Simulation summary

Formula & Symmetry & System & Theory & Remark & Result & measured \\
\hline
tetragonal Mo5Si3 & I4/mcm & - & rev-vdW-DF2 & - & formation energy -0.38 eV/atom & formation enthalpy = -310 kJ/mol (tetragonal, 298 K) \\
Sc5Ga3 & P63/mcm & - & vdW-DF3-opt2 & - & volume 20.6 Å³/atom & - \\
CuBaTeF & P4/nmm & r2SCAN-optimized structure & HSE & - & calculated band gap 1.92 eV & band gap = 2.3 eV (P4/nmm, 298 K, bulk) \\
K₂Mn(SO₄)₂·2H₂O & P-1 & - & r2SCAN+U & - & formation energy -1.73 eV/atom & K2Mn(SO4)2(H2O)2 (phase not stated): formation enthalpy = -1.697 eV/atom (298 K) \\
KPb2Cl5 & P21/c & - & r2SCAN+D3 & it relaxed far from the starting structure & formation energy -1.69 eV/atom & - \\
CaF2-type CoSi₂ & - & - & r2SCAN0 & - & volume 12.2 Å³/atom & volume = 12.87 Å³/atom (diffraction) \\
Ga₂BaSi₂O₈ & C2/c & r2SCAN-D4 optimized structure & r²SCAN & - & electronic permittivity 2.71 & - \\
InLi & Fd-3m & - & r²SCAN & - & lattice constant a 6.831 Å & a = 6.8 Å (B32) \\
rock-salt LiCl & - & - & GGA-PBE & - & formation energy -1.85 eV/atom & formation enthalpy = -96 kcal/mol, or -2.08 eV/atom (NaCl structure, 298 K) \\
CeB₆ & Pm-3m & - & SCAN & - & formation energy -0.56 eV/atom & formation enthalpy = -0.52038 eV/atom (298 K) \\
PtSe₂ & P-3m1 & - & BEEF-vdW & without LO-TO splitting & highest zone-center phonon 216 cm-1 & - \\
orpiment (As₂S₃) & - & r2SCAN+rVV10 optimized structure & G₀W₀@PBE & - & calculated band gap 2.77 eV & band gap = 2.7 eV (monoclinic alpha (orpiment), optical absorption) \\
Eu2W3O12 & C2/c & - & revPBE+D3 & D3 may have made this false & lattice constant a 7.721 Å; lattice constant b 11.598 Å; lattice constant c 11.576 Å; cell angle β 109.92 degrees & - \\
ZrS₃ & P2₁/m & - & r2SCAN+rVV10 & - & lattice constant a 5.147 Å; lattice constant b 3.637 Å; lattice constant c 9.014 Å; cell angle β 97.38 degrees & a = 5.134, b = 3.636, c = 9.003 Å (powder XRD, on the paper's own axes) \\
hexagonal close-packed Zr & - & - & rev-vdW-DF2 & - & bulk modulus 98 GPa & bulk modulus = 94.9 GPa (298 K) \\
3R-ZrCl2 & R3m & - & r²SCAN & - & lattice constant a 3.404 Å; lattice constant c 20.192 Å & a = 3.38 Å (3-layer polytype) \\